orthorhombic ordered Ta₀.₅Nb₀.₅Ni₃ (space group Pmm2, orthorhombic)
functional: DFT (PBE)
E_f: -0.34 eV per atom

Zr4Nb2CN5 (space group Pm), +1% biaxial strain in the (100) plane
functional: DFT (PBE)
density of states N(E) averaged over approximately E_F ± 0.4 eV: 0.343 states/eV per atom

trigonal ordered Ga₀.₅Al₀.₅As₀.₅Sb₀.₅ (space group P3m1, trigonal)
functional: DFT (PBE)
cell length a: 4.211 Å
c: 6.954 Å
ρ: 4.562 g/cm3
avg. NN distance r_NN: 2.545 Å

tetragonal ordered PbGe₀.₅Si₀.₅O₄ (space group P-4m2, tetragonal)
functional: DFT (PBEsol)
remark: doubtful
orientationally averaged effective hole mass (harmonic average): 7.321 mₑ

orthorhombic barium titanium tin oxide (Ba₃Ti₂SnO₉) (space group Amm2, orthorhombic)
functional: DFT (PBE)
m_e*: 2.34 mₑ

alpha-PbO2-type tin(IV) oxide (space group Pbcn, orthorhombic)
functional: rigid-ion Morse (force field)
cell volume per atom: 11.8 Å3/atom
lab value: SnO2 (P42/mnm): volume 11.91 Å³/atom (diffraction)

InBN2 (space group P-4m2), +1.5% uniaxial strain along [110]
functional: revTPSS
lowest Γ-point phonon frequency excluding acoustic modes (imaginary reported as negative): 229.9 cm⁻¹

orthorhombic sodium silver chromium oxide (NaAgCr₃O₇) (space group Fmmm, orthorhombic)
functional: DFT (r2SCAN)
highest spin moment of any atom: 2.420 μ_B

monoclinic tantalum hafnium silicide (TaHfSi₂) (space group P2₁/m, monoclinic)
functional: DFT (r2SCAN)
cell volume per atom: 16.0 Å3/atom

tetragonal potassium lithium tin nitride (KLiSnN₂) (space group P-4m2, tetragonal), +0.5% biaxial strain parallel to (100)
functional: DFT (PBEsol)
orientationally averaged effective hole mass (harmonic average): 1.842 mₑ
strain energy: 0.238 meV per atom
mean in-plane stress (negative in compression): 0.603 GPa

tetragonal CrZrCN (space group P4/mmm, tetragonal), with the lattice vectors of VZrCN
functional: revTPSS
density of states N(E) averaged over approximately E_F ± 0.2 eV: 0.339 states/eV per atom
⟨v_F⟩: 3.943 10⁵ m/s
spin polarisation of the electronic states near the Fermi level: 44.84 %
highest spin moment of any atom: 2.500 μ_B

cubic rubidium mercury bromide (RbHgBr₃) (space group Pm-3m, cubic)
functional: DFT (LDA)
lowest Γ-point phonon frequency excluding acoustic modes (imaginary reported as negative): 21.91 cm⁻¹

tetragonal NaBaZrBiO₆ (space group P4/nmm, tetragonal), uniaxial ε_[110] = -1.5%, ε_⊥ = 0
functional: DFT (r2SCAN)
avg. NN distance r_NN: 2.228 Å
distance from oxygen to the closest atom in its first coordination shell: 2.008 Å
distance from oxygen to the furthest atom in its first coordination sphere: 2.175 Å

tetragonal ordered Cd₀.₅Hg₀.₅S (space group P-4m2, tetragonal)
functional: AM05
cell volume per atom: 25.0 Å3/atom

defect chalcopyrite cadmium indium telluride, with the lattice vectors of CdGa₂Te₄
functional: PBEsol0
computed E_gap: 2.08 eV
lab value: unstrained CdIn2Te4 (I-4): band gap 1.15 eV (indirect)

trigonal hafnium tantalum oxide (HfTa₂O₆) (space group P-3m1, trigonal)
functional: hybrid DFT (HSE06)
computed E_gap: 0.00 eV

Zn2SSe (space group Cm)
functional: PET-OMat-S (machine-learned potential)
E_f: -0.75 eV per atom

tetragonal Fe₃CoNi₂ intermetallic (space group P4/mmm, tetragonal)
functional: MEAM (force field)
lowest Γ-point phonon frequency excluding acoustic modes (imaginary reported as negative): 85.52 cm⁻¹

Ba2HfPbO6 (space group P4/mmm)
functional: DFT (PBEsol)
ρ: 8.377 g/cm3
avg. NN distance r_NN: 2.260 Å
cell length a: 4.220 Å
c: 8.420 Å
avg. NN distance at the Hf site (4 neighbors): 2.075 Å

monoclinic yttrium indium gallium nitride (YInGa₄N₆) (space group Cm, monoclinic)
functional: PET-MAD-S 1.6+D3(BJ) (machine-learned potential)
remark: without LO-TO splitting
maximum zone-center phonon frequency (no LO-TO splitting): 721 cm⁻¹

tetragonal InGeSbTe₄ (space group I-4m2, tetragonal)
functional: PET-OMAD-S (machine-learned potential)
lowest Γ-point phonon frequency excluding acoustic modes (imaginary reported as negative): -75.49 cm⁻¹

cubic Ta₆PbSn intermetallic (space group Pm-3, cubic)
functional: DFT (PBE)
ρ: 15.32 g/cm3
avg. NN distance r_NN: 2.735 Å
cell length a: 5.348 Å
avg. NN distance at the Ta site (14 neighbors): 3.108 Å

monoclinic ordered PtGe₀.₅Si₀.₅ (space group P2₁/m, monoclinic)
functional: SevenNet-0 (machine-learned potential)
bulk modulus K: 119 GPa

monoclinic cadmium cobalt oxide (CdCo₄O₅) (space group Cm, monoclinic)
functional: DFT (PBEsol)
remark: doubtful
net magnetic moment μ: 1.02 Bohr magnetons per atom

tetragonal LiOH (anhydrous lithium hydroxide) (space group P4/nmm, tetragonal), +2% biaxial strain parallel to (001)
functional: r²SCAN+D3(BJ)
cell length a: 3.545 Å
ρ: 1.598 g/cm3
avg. NN distance r_NN: 1.292 Å
distance from lithium to the closest atom in its first coordination shell: 1.949 Å
distance from lithium to the furthest atom in its first coordination sphere: 1.949 Å
strain along the (001) plane normal: -2.592 %
lab value: unstrained LiOH (P4/nmm): density 1.45 g/cm³ (298 K); unstrained LiOH (tetragonal, P4/nmm): a = 3.56, c = 4.34 Å

ε-tantalum(III) nitride (space group P-62m, hexagonal)
functional: DFT (LDA)
cell volume per atom: 10.9 Å3/atom
lab value: volume 11.34 Å³/atom (diffraction)

monoclinic CrMnP₂S₆ (space group C2, monoclinic)
functional: hybrid DFT (HSE06)
computed E_gap: 0.00 eV

monoclinic In₄SiO₈ (space group C2/m, monoclinic), under an applied pressure of 3 GPa
functional: MACE-MPA-0 (machine-learned potential)
cell volume per atom: 13.1 Å3/atom

cubic CdSb (cadmium monoantimonide) (space group Fm-3m, cubic)
functional: PET-OMAD-S (machine-learned potential)
cell volume per atom: 25.9 Å3/atom
lab value: CdSb (Pbca): volume 28.46 Å³/atom (diffraction)

hexagonal Si₂CGe (space group P6₃mc, hexagonal)
functional: LAK
computed E_gap: 0.00 eV

hexagonal Mg₄As₂S (space group P-6m2, hexagonal), P-6m2 atomic arrangement with 50% mixed pairs
functional: PW91
computed E_gap: 0.00 eV

tetragonal cesium niobium oxide (Cs₃NbO₈) (space group I-42m, tetragonal)
functional: PBE0@PBE
computed E_gap: 5.91 eV